Relaxed structures from a DFT study of interstitial Au in ZnTe (F-43m)

They can include metastable forms and reference structures, such as a clean host or a free molecule. Learned potentials proposed many of the starting structures, and made any amorphous part.

A periodic cell (AuTe27Zn27, charge +1), relaxed in r2SCAN+rVV10:
55
Lattice="9.1221 0 -9.1221 0 9.1221 -9.1221 9.1221 9.1221 0" pbc="T T T"
Te 10.664 10.556 -16.797
Te 16.775 16.651 -16.789
Te 13.659 13.689 -16.736
Zn 15.159 12.192 -15.177
Te 10.426 13.646 -13.822
Te 10.637 7.585 -13.677
Te 7.589 10.607 -13.685
Te 13.647 10.636 -13.679
Te 16.712 13.679 -13.667
Te 13.739 16.868 -13.723
Au 12.861 14.415 -12.912
Zn 9.126 9.106 -12.17
Zn 15.164 9.109 -12.184
Zn 6.163 6.112 -12.11
Zn 12.078 12.077 -12.142
Te 13.667 7.588 -10.654
Te 16.768 10.557 -10.691
Te 7.579 13.666 -10.652
Te 10.685 16.637 -10.715
Te 10.631 4.551 -10.648
Te 7.606 7.634 -10.601
Te 4.558 10.65 -10.64
Te 10.588 10.639 -10.616
Te 13.763 13.631 -10.464
Zn 12.16 9.118 -9.156
Zn 9.175 18.152 -9.202
Zn 6.223 2.865 -9.072
Zn 12.156 3.053 -9.135
Zn 3.029 6.084 -9.07
Zn 9.125 6.066 -9.133
Zn 6.058 9.153 -9.094
Zn 9.083 12.192 -9.091
Te 7.588 4.552 -7.616
Te 4.559 7.6 -7.592
Te 10.591 7.645 -7.632
Te 13.67 10.61 -7.613
Te 7.561 10.672 -7.577
Te 10.635 13.664 -7.585
Zn 6.222 0.024 -6.24
Zn 9.041 2.855 -6.249
Zn 12.136 6.161 -6.193
Zn 3.049 3.042 -6.079
Zn 0.006 6.064 -6.056
Zn 6.058 6.073 -6.079
Zn 3.034 9.102 -6.071
Zn 9.086 9.156 -6.075
Te 4.553 4.549 -4.564
Te 7.567 7.608 -4.588
Te 10.634 10.647 -4.576
Zn 6.065 3.042 -3.05
Zn 9.047 6.084 -3.067
Zn 3.023 0.047 -3.031
Zn 0.006 3.042 -3.049
Zn 3.033 6.071 -3.041
Zn 6.057 6.064 -0.029

A periodic cell (AuTe27Zn27, charge -1), relaxed in r2SCAN+rVV10:
55
Lattice="9.1221 0 -9.1221 0 9.1221 -9.1221 9.1221 9.1221 0" pbc="T T T"
Te 13.713 13.678 -16.886
Te 10.644 10.648 -16.724
Te 16.728 16.725 -16.728
Zn 15.186 12.193 -15.183
Zn 12.233 15.153 -15.147
Te 10.641 7.604 -13.68
Te 13.681 10.487 -13.676
Te 7.605 10.637 -13.68
Au 13.667 13.622 -13.672
Te 10.486 13.678 -13.659
Te 16.884 13.676 -13.713
Te 13.679 16.896 -13.692
Zn 12.162 6.091 -12.159
Zn 12.164 12.179 -12.157
Zn 15.129 15.149 -12.236
Zn 9.103 9.112 -12.144
Te 7.562 7.551 -10.684
Te 10.639 4.564 -10.639
Te 13.68 7.605 -10.64
Te 4.568 10.637 -10.64
Te 10.628 10.619 -10.633
Te 16.726 10.649 -10.645
Te 7.605 13.677 -10.642
Te 10.642 16.725 -10.642
Te 13.653 13.672 -10.477
Zn 9.125 0.013 -9.123
Zn 6.091 3.034 -9.088
Zn 3.021 6.106 -9.072
Zn 9.121 6.113 -9.126
Zn 6.11 9.118 -9.139
Zn 12.144 9.116 -9.105
Zn 9.122 12.152 -9.117
Te 7.607 4.564 -7.607
Te 4.57 7.609 -7.608
Te 10.669 7.561 -7.573
Te 7.603 10.635 -7.604
Te 13.68 10.637 -7.606
Te 10.641 13.678 -7.604
Zn 6.099 0.051 -6.099
Zn 3.042 3.045 -6.082
Zn 9.092 3.037 -6.087
Zn 0.05 6.104 -6.103
Zn 6.088 6.093 -6.085
Zn 3.027 9.096 -6.097
Zn 9.138 9.122 -6.104
Te 4.562 4.56 -4.563
Te 7.607 7.605 -4.567
Te 10.64 10.638 -4.566
Zn 3.027 0.051 -3.027
Zn 0.038 3.039 -3.038
Zn 6.084 3.046 -3.04
Zn 9.078 6.105 -3.02
Zn 6.103 9.093 -3.022
Zn 3.037 3.037 -0.032
Zn 6.107 6.106 -0.049

A periodic cell (AuTe27Zn27, net moment 1 μB), relaxed in r2SCAN+rVV10 with forces of up to 0.13 eV/Å left:
55
Lattice="9.1221 0 -9.1221 0 9.1221 -9.1221 9.1221 9.1221 0" pbc="T T T"
Te 13.693 13.681 -16.822
Te 10.642 10.638 -16.727
Te 16.728 16.722 -16.729
Zn 12.18 15.202 -15.194
Te 10.645 7.603 -13.68
Te 7.603 10.639 -13.679
Te 13.681 10.564 -13.68
Au 13.67 13.634 -13.673
Te 10.55 13.679 -13.676
Te 16.821 13.681 -13.693
Te 13.683 16.822 -13.688
Zn 9.11 9.113 -12.164
Zn 15.185 15.197 -12.182
Zn 12.128 12.15 -12.123
Te 7.587 7.579 -10.655
Te 10.644 4.565 -10.644
Te 13.68 7.603 -10.646
Te 4.568 10.639 -10.643
Te 10.622 10.613 -10.625
Te 16.727 10.639 -10.643
Te 7.604 13.675 -10.644
Te 10.64 16.723 -10.641
Te 13.673 13.678 -10.543
Zn 9.123 0.005 -9.122
Zn 6.099 3.026 -9.096
Zn 3.02 6.105 -9.086
Zn 9.121 6.087 -9.125
Zn 6.083 9.117 -9.131
Zn 12.164 9.115 -9.112
Zn 9.12 12.166 -9.118
Te 7.603 4.565 -7.603
Te 4.566 7.604 -7.6
Te 10.647 7.584 -7.596
Te 7.611 10.62 -7.613
Te 13.677 10.639 -7.605
Te 10.643 13.674 -7.602
Zn 6.103 0.036 -6.103
Zn 3.046 3.049 -6.079
Zn 9.1 3.027 -6.097
Zn 0.036 6.104 -6.102
Zn 6.082 6.088 -6.078
Zn 3.028 9.108 -6.095
Zn 9.133 9.119 -6.081
Zn 6.108 12.163 -6.105
Te 4.563 4.559 -4.563
Te 7.602 7.603 -4.564
Te 10.644 10.64 -4.569
Zn 3.023 0.035 -3.024
Zn 0.028 3.028 -3.028
Zn 6.082 3.049 -3.042
Zn 3.046 6.087 -3.044
Zn 9.093 6.103 -3.021
Zn 6.098 9.107 -3.026
Zn 3.028 3.028 -0.025
Zn 6.104 6.104 -0.035

A periodic cell (AuTe27Zn27, charge -1), relaxed in r2SCAN+rVV10:
55
Lattice="9.1221 0 -9.1221 0 9.1221 -9.1221 9.1221 9.1221 0" pbc="T T T"
Zn 12.103 12.106 -18.164
Te 16.592 16.545 -16.85
Te 10.577 10.529 -16.706
Te 13.611 13.612 -16.568
Zn 18.185 15.202 -15.253
Zn 15.222 18.136 -15.272
Zn 9.097 12.094 -15.195
Zn 15.197 12.131 -15.164
Zn 12.134 15.184 -15.139
Te 10.63 7.499 -13.681
Te 7.583 10.536 -13.717
Te 13.662 10.591 -13.7
Te 10.628 13.614 -13.694
Te 16.718 13.652 -13.681
Te 13.68 16.693 -13.678
Zn 9.131 9.066 -12.189
Zn 6.119 12.143 -12.206
Zn 12.16 12.122 -12.166
Zn 9.187 15.184 -12.19
Zn 15.2 15.178 -12.157
Zn 12.151 18.195 -12.16
Zn 18.218 12.146 -12.148
Te 13.655 7.747 -10.673
Te 10.625 10.595 -10.662
Te 7.758 13.619 -10.713
Te 10.473 4.544 -10.581
Te 7.597 7.575 -10.642
Te 4.57 10.45 -10.614
Te 16.728 10.602 -10.635
Te 13.674 13.64 -10.644
Te 10.636 16.69 -10.635
Zn 9.064 6.096 -9.073
Zn 6.112 9.062 -9.081
Zn 12.142 9.149 -9.108
Zn 9.158 12.134 -9.131
Zn 15.198 12.127 -9.123
Zn 12.159 15.177 -9.12
Zn 9.044 18.136 -9.098
Te 7.605 4.511 -7.604
Te 4.55 7.573 -7.599
Te 10.645 7.582 -7.585
Te 7.603 10.635 -7.599
Te 13.685 10.602 -7.593
Te 10.631 13.656 -7.603
Zn 6.14 6.101 -6.15
Zn 3.007 9.057 -6.057
Zn 9.139 9.134 -6.072
Zn 12.169 12.149 -6.109
Te 4.613 4.559 -4.744
Te 7.625 7.583 -4.564
Te 10.66 10.64 -4.542
Zn 6.1 9.148 -3.064
Zn 3.098 6.043 -2.996
Au 4.387 4.278 -1.668
Zn 5.837 5.82 -0.247

A periodic cell (AuTe27Zn27, charge -1), relaxed in r2SCAN+rVV10 with forces of up to 0.11 eV/Å left:
55
Lattice="9.1221 0 -9.1221 0 9.1221 -9.1221 9.1221 9.1221 0" pbc="T T T"
Te 13.703 13.731 -16.874
Te 10.656 10.649 -16.726
Te 16.745 16.737 -16.742
Zn 12.235 15.198 -15.185
Zn 15.035 12.359 -15.035
Te 10.634 7.623 -13.667
Te 7.607 10.642 -13.671
Te 10.495 13.665 -13.657
Te 16.879 13.715 -13.706
Te 13.698 16.903 -13.708
Te 13.643 10.535 -13.632
Au 13.475 13.724 -13.501
Zn 15.165 15.169 -12.252
Zn 12.157 6.103 -12.152
Zn 9.075 9.095 -12.133
Zn 12.082 12.1 -12.064
Te 7.535 7.564 -10.652
Te 16.733 10.65 -10.652
Te 10.661 16.723 -10.654
Te 10.633 4.583 -10.629
Te 13.669 7.624 -10.633
Te 4.57 10.648 -10.629
Te 10.561 10.591 -10.567
Te 7.612 13.679 -10.643
Te 13.656 13.657 -10.482
Zn 6.1 3.024 -9.088
Zn 3.03 6.101 -9.072
Zn 9.108 6.116 -9.118
Zn 12.136 9.103 -9.079
Zn 6.113 9.153 -9.096
Zn 9.06 12.146 -9.054
Te 7.605 4.566 -7.6
Te 4.566 7.618 -7.597
Te 10.63 7.582 -7.554
Te 13.674 10.64 -7.606
Te 10.646 13.675 -7.605
Te 7.514 10.702 -7.516
Zn 6.117 0.065 -6.114
Zn 9.098 3.025 -6.092
Zn 3.045 3.052 -6.074
Zn 0.068 6.112 -6.109
Zn 6.085 6.099 -6.078
Zn 3.037 9.11 -6.076
Zn 9.094 9.163 -6.106
Te 4.559 4.572 -4.554
Te 7.602 7.616 -4.56
Te 10.637 10.647 -4.567
Zn 3.042 0.063 -3.037
Zn 0.036 3.057 -3.043
Zn 6.079 3.053 -3.035
Zn 9.084 6.106 -3.024
Zn 6.087 9.106 -3.029
Zn 6.115 6.118 -0.065
Zn 0.025 0.016 -0.018
Zn 3.046 3.06 -0.023

A periodic cell (AuTe27Zn27, net moment 1 μB), relaxed in r2SCAN+rVV10:
55
Lattice="9.1221 0 -9.1221 0 9.1221 -9.1221 9.1221 9.1221 0" pbc="T T T"
Te 10.563 10.606 -16.657
Te 13.722 13.773 -16.668
Te 16.757 16.695 -16.674
Zn 6.105 9.104 -15.172
Zn 15.221 12.156 -15.167
Zn 12.154 9.093 -15.125
Zn 9.108 12.162 -15.143
Zn 12.177 15.229 -15.137
Te 10.674 7.536 -13.618
Te 7.631 10.599 -13.645
Te 16.767 13.631 -13.638
Te 10.66 13.665 -13.649
Te 13.724 16.699 -13.634
Te 13.689 10.631 -13.526
Zn 6.135 12.164 -12.167
Zn 6.117 6.045 -12.139
Zn 3.061 9.091 -12.144
Zn 9.159 9.096 -12.131
Zn 15.241 9.095 -12.095
Zn 12.154 12.179 -12.081
Zn 9.145 15.19 -12.129
Te 4.629 10.597 -10.71
Te 10.728 4.468 -10.552
Te 7.682 7.515 -10.626
Te 13.703 7.577 -10.607
Te 10.662 10.61 -10.605
Te 16.752 10.623 -10.602
Te 7.623 13.665 -10.61
Te 13.715 13.665 -10.605
Te 10.662 16.705 -10.611
Zn 6.193 9.056 -9.153
Zn 6.106 3.022 -9.087
Zn 9.198 6.02 -9.077
Zn 0 9.092 -9.092
Zn 12.188 9.106 -9.083
Zn 9.19 12.184 -9.112
Zn 6.127 15.226 -9.099
Zn 12.161 15.163 -9.113
Zn 3.159 12.062 -8.996
Te 7.626 4.536 -7.572
Te 4.59 7.466 -7.575
Te 10.668 7.578 -7.562
Te 7.755 10.622 -7.577
Te 13.708 10.615 -7.569
Te 10.674 13.665 -7.557
Au 4.704 10.458 -7.522
Zn 3.072 3.021 -6.048
Zn 6.132 6.039 -6.023
Zn 0.024 6.056 -6.035
Zn 9.182 9.09 -6.014
Te 4.583 4.536 -4.527
Te 7.622 7.585 -4.523
Te 10.68 10.622 -4.518
Zn 0.058 3.025 -2.974
Zn 3.069 6.024 -2.967

A periodic cell (AuTe27Zn27, net moment 1 μB), relaxed in r2SCAN+rVV10 with forces of up to 0.13 eV/Å left:
55
Lattice="9.1221 0 -9.1221 0 9.1221 -9.1221 9.1221 9.1221 0" pbc="T T T"
Te 10.669 10.559 -16.771
Te 13.784 13.653 -16.721
Te 16.712 16.726 -16.735
Te 7.661 10.722 -13.792
Te 10.62 7.602 -13.695
Te 13.656 10.627 -13.68
Te 16.71 13.689 -13.695
Te 13.681 16.74 -13.734
Te 10.633 13.708 -13.6
Zn 12.154 6.103 -12.19
Zn 9.095 9.181 -12.231
Zn 15.175 15.219 -12.199
Zn 15.163 9.115 -12.149
Zn 12.153 12.16 -12.147
Te 10.599 4.549 -10.762
Te 7.575 7.638 -10.713
Te 4.603 10.615 -10.739
Te 10.615 10.644 -10.661
Te 7.58 13.681 -10.651
Te 13.669 13.699 -10.665
Te 10.633 16.73 -10.663
Te 13.646 7.589 -10.629
Te 16.689 10.626 -10.642
Zn 3.118 12.073 -9.196
Zn 9.034 6.159 -9.144
Zn 6.072 9.128 -9.147
Zn 12.148 9.166 -9.14
Zn 9.107 12.173 -9.135
Zn 15.158 12.166 -9.144
Zn 12.147 15.216 -9.139
Au 10.86 4.723 -7.904
Te 7.493 4.599 -7.635
Te 4.547 7.61 -7.629
Te 10.592 7.729 -7.597
Te 7.577 10.641 -7.622
Te 13.663 10.653 -7.612
Te 10.625 13.687 -7.623
Zn 9.252 3.195 -6.244
Zn 6.103 0.049 -6.095
Zn 6.024 6.104 -6.077
Zn 12.123 6.096 -6.073
Zn 3.038 9.097 -6.081
Zn 12.142 12.181 -6.098
Zn 9.113 15.211 -6.1
Zn 9.053 9.171 -6.042
Zn 6.099 12.121 -6.044
Te 4.534 4.563 -4.572
Te 7.561 7.6 -4.553
Te 10.624 10.651 -4.572
Zn 6.125 3.054 -3.12
Zn 12.145 9.113 -3.084
Zn 9.058 12.123 -3.071
Zn 9.082 6.102 -3.014
Zn 6.09 6.097 -0.016
Zn 9.101 9.105 -0.024

A periodic cell (AuTe27Zn27, charge -1), relaxed in r2SCAN+rVV10 with forces of up to 0.14 eV/Å left:
55
Lattice="9.1221 0 -9.1221 0 9.1221 -9.1221 9.1221 9.1221 0" pbc="T T T"
Te 13.74 13.695 -16.87
Te 10.652 10.673 -16.716
Te 16.736 16.743 -16.731
Zn 12.275 15.134 -15.1
Te 10.643 7.619 -13.678
Te 13.687 10.52 -13.676
Te 7.612 10.642 -13.673
Au 13.656 13.489 -13.698
Te 16.869 13.681 -13.738
Te 13.678 16.894 -13.69
Te 10.504 13.691 -13.629
Zn 15.066 15.099 -12.294
Zn 12.166 6.1 -12.16
Zn 9.078 9.084 -12.139
Zn 12.117 12.163 -12.108
Te 7.53 7.506 -10.714
Te 10.643 4.576 -10.639
Te 13.68 7.62 -10.641
Te 4.573 10.641 -10.632
Te 10.609 10.585 -10.618
Te 16.722 10.672 -10.648
Te 7.608 13.676 -10.641
Te 10.636 16.742 -10.633
Te 13.626 13.677 -10.492
Zn 6.109 9.088 -9.165
Zn 9.127 0.046 -9.119
Zn 6.077 3.054 -9.09
Zn 3.013 6.114 -9.063
Zn 9.115 6.124 -9.131
Zn 12.139 9.095 -9.084
Zn 9.121 12.149 -9.117
Te 7.607 4.575 -7.605
Te 10.687 7.525 -7.554
Te 4.567 7.62 -7.604
Te 7.621 10.59 -7.626
Te 13.675 10.639 -7.611
Te 10.641 13.672 -7.602
Zn 6.1 0.062 -6.096
Zn 3.048 3.046 -6.079
Zn 9.1 3.059 -6.07
Zn 0.059 6.113 -6.107
Zn 6.087 6.101 -6.083
Zn 3.032 9.116 -6.091
Zn 9.16 9.098 -6.104
Zn 6.125 12.174 -6.123
Te 4.565 4.567 -4.561
Te 7.605 7.619 -4.565
Te 10.637 10.642 -4.572
Zn 3.027 0.062 -3.025
Zn 6.083 3.047 -3.039
Zn 0.034 3.058 -3.05
Zn 9.069 6.119 -3.01
Zn 6.101 9.111 -3.022
Zn 6.118 6.121 -0.058
Zn 3.054 3.059 -0.024

A periodic cell (AuTe27Zn27, charge -1), relaxed in r2SCAN+rVV10:
55
Lattice="9.1221 0 -9.1221 0 9.1221 -9.1221 9.1221 9.1221 0" pbc="T T T"
Zn 12.139 12.161 -18.195
Zn 15.23 15.228 -18.203
Zn 18.204 18.157 -18.174
Te 10.616 10.613 -16.726
Te 13.676 13.677 -16.717
Te 16.826 16.563 -16.611
Zn 12.168 9.167 -15.213
Zn 9.113 12.144 -15.195
Zn 15.157 12.16 -15.181
Zn 12.153 15.199 -15.194
Zn 15.273 18.148 -15.224
Te 10.642 7.763 -13.665
Te 7.585 10.612 -13.685
Te 13.683 10.613 -13.658
Te 10.633 13.659 -13.677
Te 13.676 16.712 -13.681
Te 16.552 13.655 -13.603
Zn 12.153 12.144 -12.15
Zn 6.11 12.158 -12.163
Zn 9.117 15.199 -12.157
Zn 3.051 9.086 -12.137
Zn 15.162 9.06 -12.132
Zn 9.095 9.162 -12.135
Zn 18.153 12.158 -12.082
Zn 15.128 15.222 -12.116
Te 13.644 7.482 -10.673
Te 7.569 7.608 -10.623
Te 16.692 10.542 -10.594
Te 10.648 10.611 -10.619
Te 4.532 10.664 -10.647
Te 13.678 13.643 -10.625
Te 7.597 13.674 -10.634
Te 10.632 16.709 -10.633
Te 10.558 4.55 -10.448
Zn 12.184 9.056 -9.153
Zn 12.185 15.212 -9.164
Zn 6.056 9.157 -9.117
Zn 15.196 12.114 -9.111
Zn 9.122 12.158 -9.14
Zn 9.053 6.108 -9.044
Te 10.708 13.638 -7.741
Te 7.578 4.524 -7.593
Te 4.556 7.601 -7.603
Te 10.634 7.592 -7.599
Te 13.725 10.527 -7.617
Te 7.587 10.656 -7.59
Zn 6.121 6.1 -6.11
Zn 9.08 9.083 -6.11
Zn 12.226 12.105 -6.146
Zn 0.222 5.854 -5.836
Te 4.716 4.539 -4.611
Te 7.591 7.587 -4.556
Te 10.617 10.453 -4.557
Au 1.635 4.235 -4.445
Zn 2.915 6 -3.123

A periodic cell (AuTe27Zn27, net moment 1 μB), relaxed in r2SCAN+rVV10 with forces of up to 0.13 eV/Å left:
55
Lattice="9.1221 0 -9.1221 0 9.1221 -9.1221 9.1221 9.1221 0" pbc="T T T"
Te 13.661 13.703 -16.826
Te 16.73 16.713 -16.75
Te 10.645 10.621 -16.746
Zn 15.059 12.289 -15.083
Te 10.623 7.598 -13.684
Te 7.595 10.636 -13.686
Te 10.525 13.648 -13.695
Te 16.804 13.695 -13.685
Te 13.691 16.839 -13.718
Te 13.636 10.559 -13.648
Au 13.413 13.851 -13.442
Zn 6.114 6.103 -12.185
Zn 12.151 6.085 -12.172
Zn 9.088 9.102 -12.167
Zn 12.078 12.062 -12.08
Te 4.555 10.638 -10.652
Te 16.729 10.62 -10.662
Te 7.595 13.669 -10.652
Te 10.651 16.706 -10.665
Te 10.626 4.565 -10.649
Te 7.567 7.605 -10.624
Te 13.66 7.599 -10.646
Te 10.56 10.592 -10.581
Te 13.678 13.647 -10.536
Zn 6.115 2.993 -9.104
Zn 3.016 6.088 -9.1
Zn 9.103 6.079 -9.13
Zn 12.148 9.104 -9.107
Zn 6.069 9.156 -9.092
Zn 9.052 12.153 -9.072
Te 7.59 4.554 -7.607
Te 4.55 7.593 -7.606
Te 10.591 7.61 -7.599
Te 13.665 10.633 -7.614
Te 10.631 13.665 -7.614
Te 7.507 10.694 -7.532
Zn 6.119 0.042 -6.136
Zn 9.092 2.996 -6.131
Zn 0.026 6.09 -6.112
Zn 6.069 6.084 -6.083
Zn 12.155 6.115 -6.141
Zn 3.021 9.097 -6.092
Zn 9.07 9.159 -6.09
Zn 12.156 12.168 -6.087
Te 4.548 4.556 -4.569
Te 7.591 7.593 -4.568
Te 10.632 10.636 -4.58
Zn 6.07 3.047 -3.051
Zn 3.022 0.033 -3.043
Zn 0.019 3.028 -3.044
Zn 9.09 6.091 -3.031
Zn 6.08 9.093 -3.036
Zn 3.022 3.033 -0.037
Zn 6.091 6.095 -0.047
Zn 9.133 9.109 -0.026

A periodic cell (AuTe64Zn64, charge +1), relaxed in r2SCAN+rVV10:
129
Lattice="-12.1628 0 12.1628 0 12.1628 12.1628 -12.1628 12.1628 0" pbc="T T T"
Zn -9.126 9.129 0.049
Zn -5.917 5.903 0.071
Zn -3.027 6.048 3.02
Zn -9.106 6.074 3.04
Zn -12.159 9.116 3.049
Zn -6.08 9.103 3.039
Zn -9.12 12.158 3.048
Te -4.55 4.539 4.546
Te -13.667 13.655 4.54
Te -7.593 7.588 4.559
Te -10.636 10.633 4.559
Zn -5.919 0.058 5.914
Zn -0.083 5.894 5.905
Zn -15.193 15.175 6.05
Zn -9.107 3.037 6.078
Zn -12.143 6.07 6.077
Zn -6.071 6.062 6.066
Zn -15.172 9.106 6.086
Zn -9.118 9.114 6.076
Zn -3.045 9.103 6.072
Zn -12.154 12.149 6.074
Zn -6.077 12.142 6.07
Zn -9.116 15.167 6.078
Te -7.595 4.554 7.594
Te -10.638 7.594 7.598
Te -4.561 7.587 7.588
Te -13.674 10.636 7.601
Te -7.598 10.633 7.595
Te -16.705 13.672 7.593
Te -10.642 13.671 7.6
Te -13.689 16.689 7.591
Zn -9.13 0.045 9.13
Zn -12.159 3.045 9.12
Zn -6.08 3.036 9.103
Zn -15.173 6.08 9.115
Zn -9.118 6.077 9.116
Zn -3.045 6.073 9.101
Zn -12.154 9.115 9.118
Zn -6.079 9.114 9.112
Zn -0.058 9.13 9.113
Zn -15.181 12.159 9.115
Zn -9.119 12.151 9.114
Zn -3.054 12.162 9.115
Zn -12.162 15.181 9.112
Zn -6.088 15.172 9.109
Zn -9.176 18.132 9.145
Zn -18.14 9.152 9.168
Te -10.636 4.556 10.636
Te -13.675 7.597 10.643
Te -7.598 7.594 10.636
Te -10.639 10.635 10.638
Te -4.562 10.633 10.632
Te -19.757 13.69 10.645
Te -13.682 13.679 10.643
Te -7.603 13.671 10.637
Te -16.716 16.707 10.623
Te -13.699 19.753 10.634
Te -16.7 10.673 10.678
Te -10.679 16.708 10.672
Zn -6.08 6.068 12.142
Zn -6.077 12.151 12.146
Zn -9.122 3.046 12.159
Zn -12.152 6.074 12.152
Zn -15.183 9.113 12.163
Zn -9.119 9.115 12.151
Zn -3.051 9.116 12.152
Zn -18.256 12.183 12.185
Zn -12.157 12.155 12.154
Zn -15.204 15.205 12.163
Zn -9.116 15.186 12.153
Zn -12.191 18.267 12.183
Te -22.787 13.639 13.645
Te -13.649 22.773 13.646
Te -13.666 4.537 13.662
Te -16.704 7.587 13.681
Te -10.642 7.598 13.676
Te -19.755 10.642 13.697
Te -13.681 10.643 13.682
Te -7.6 10.636 13.671
Te -16.722 13.689 13.69
Te -10.645 13.683 13.676
Te -4.543 13.655 13.664
Te -19.759 16.717 13.675
Te -13.69 16.724 13.688
Te -7.594 16.692 13.684
Te -16.722 19.746 13.666
Te -10.642 19.751 13.696
Zn -24.318 15.145 15.148
Zn -9.115 6.085 15.175
Zn -12.161 9.114 15.184
Zn -6.081 9.108 15.164
Zn -15.205 12.164 15.202
Zn -9.114 12.166 15.171
Zn -18.244 15.212 15.21
Zn -12.165 15.206 15.201
Zn -6.054 15.177 15.186
Zn -15.212 18.244 15.21
Zn -15.154 24.305 15.15
Te -13.685 7.587 16.697
Te -16.716 10.622 16.71
Te -10.675 10.681 16.696
Te -19.754 13.67 16.718
Te -13.692 13.691 16.72
Te -7.595 13.674 16.703
Te -22.765 16.652 16.656
Te -16.739 16.738 16.738
Te -10.624 16.708 16.715
Te -13.671 19.747 16.724
Te -19.766 19.766 16.709
Te -16.662 22.752 16.663
Zn -9.147 9.179 18.132
Zn -15.213 15.212 18.241
Zn -12.186 12.188 18.253
Zn -18.262 18.259 18.259
Te -13.705 10.647 19.746
Te -16.726 13.671 19.749
Te -22.999 19.708 19.659
Te -19.696 22.961 19.707
Te -10.644 13.69 19.758
Te -19.772 16.702 19.763
Te -13.674 16.716 19.757
Te -16.711 19.76 19.77
Au -20.547 20.486 20.53
Te -13.649 13.641 22.784
Te -16.663 16.653 22.764
Te -22.764 22.751 22.757
Te -19.679 19.7 22.989
Zn -15.154 15.146 24.314
Zn -24.287 24.276 24.281

A periodic cell (AuTe64Zn64, charge -1), relaxed in r2SCAN+rVV10:
129
Lattice="-12.1628 0 12.1628 0 12.1628 12.1628 -12.1628 12.1628 0" pbc="T T T"
Zn -6.067 6.065 0.052
Zn -9.149 9.146 0.072
Zn -3.042 0.002 3.043
Te -4.558 4.559 4.558
Te -7.601 7.602 4.559
Te -10.645 10.646 4.558
Te -13.68 13.688 4.556
Zn -6.052 0.072 6.052
Zn -6.078 6.084 6.078
Zn -0.054 6.065 6.068
Zn -15.131 9.143 6.055
Zn -9.124 9.128 6.077
Zn -12.164 12.173 6.079
Zn -9.139 15.146 6.061
Zn -15.198 15.205 6.081
Te -7.6 4.561 7.601
Te -10.642 7.601 7.6
Te -4.559 7.602 7.602
Te -7.6 10.646 7.601
Te -13.665 10.665 7.604
Te -16.7 13.7 7.605
Te -10.661 13.668 7.607
Te -13.697 16.704 7.608
Zn -9.137 0.062 9.134
Zn -15.146 6.067 9.129
Zn -9.123 6.081 9.123
Zn -12.167 9.128 9.122
Zn -6.078 9.128 9.123
Zn -0.068 9.144 9.147
Zn -15.217 12.148 9.132
Zn -9.124 12.17 9.124
Zn -6.06 15.148 9.139
Zn -18.243 15.201 9.122
Zn -12.165 15.202 9.132
Zn -15.199 18.246 9.124
Te -10.645 4.558 10.645
Te -7.6 7.601 10.643
Te -16.75 10.612 10.613
Te -10.646 10.645 10.646
Te -4.556 10.646 10.646
Te -13.688 13.674 10.642
Te -16.719 16.718 10.644
Te -10.643 16.722 10.641
Te -13.67 7.606 10.657
Te -19.758 13.696 10.659
Te -7.605 13.669 10.661
Te -13.699 19.758 10.666
Zn -15.214 9.136 12.148
Zn -18.229 12.15 12.144
Zn -12.153 0.002 12.153
Zn -15.208 3.056 12.154
Zn -12.163 6.088 12.163
Zn -9.122 9.128 12.166
Zn -12.169 12.165 12.167
Zn -6.078 12.173 12.164
Zn -21.281 15.203 12.162
Zn -15.201 15.196 12.166
Zn -9.133 15.204 12.162
Zn -18.239 18.244 12.164
Zn -12.165 18.232 12.164
Zn -15.197 21.287 12.165
Te -13.682 4.563 13.682
Te -16.705 7.607 13.694
Te -10.656 7.607 13.67
Te -13.682 10.636 13.683
Te -19.758 10.664 13.698
Te -7.604 10.665 13.666
Te -22.806 13.686 13.684
Te -16.725 13.676 13.68
Te -10.642 13.676 13.686
Te -4.555 13.688 13.681
Te -19.755 16.702 13.665
Te -13.684 16.713 13.683
Te -7.608 16.704 13.696
Te -16.697 19.757 13.664
Te -10.667 19.757 13.701
Te -13.68 22.811 13.68
Zn -9.13 6.066 15.146
Zn -6.053 9.145 15.13
Zn -12.154 3.056 15.208
Zn -15.202 6.086 15.201
Zn -18.243 9.127 15.198
Zn -12.15 9.135 15.212
Zn -9.134 12.149 15.215
Zn -21.284 12.168 15.2
Zn -15.198 12.167 15.197
Zn -18.23 15.206 15.203
Zn -12.167 15.197 15.2
Zn -6.082 15.206 15.198
Zn -15.206 18.231 15.205
Zn -9.124 18.246 15.199
Zn -12.166 21.288 15.198
Te -19.745 19.766 16.542
Te -13.694 7.606 16.706
Te -16.719 10.645 16.72
Te -10.614 10.61 16.749
Te -19.758 13.667 16.703
Te -13.681 13.676 16.724
Te -7.607 13.699 16.7
Te -22.798 16.728 16.727
Te -16.73 16.729 16.73
Te -10.644 16.719 16.719
Te -13.665 19.757 16.698
Te -16.719 22.803 16.72
Zn -15.198 9.127 18.243
Zn -12.147 12.15 18.226
Zn -18.24 12.171 18.24
Zn -15.204 15.207 18.23
Zn -9.123 15.202 18.242
Zn -12.164 18.245 18.239
Zn -18.264 18.286 18.265
Zn -21.219 21.237 18.306
Te -16.544 19.768 19.747
Te -13.696 10.664 19.759
Te -16.701 13.667 19.759
Te -10.661 13.696 19.756
Te -19.764 16.552 19.764
Te -13.665 16.702 19.755
Au -19.777 19.709 19.773
Te -22.983 19.761 19.783
Te -19.754 22.994 19.754
Zn -18.314 21.235 21.218
Zn -15.199 12.168 21.284
Zn -12.163 15.204 21.281
Zn -21.273 18.268 21.277
Te -13.683 13.687 22.807
Te -16.726 16.729 22.799
Te -22.802 22.802 22.803
Te -19.784 19.764 22.986
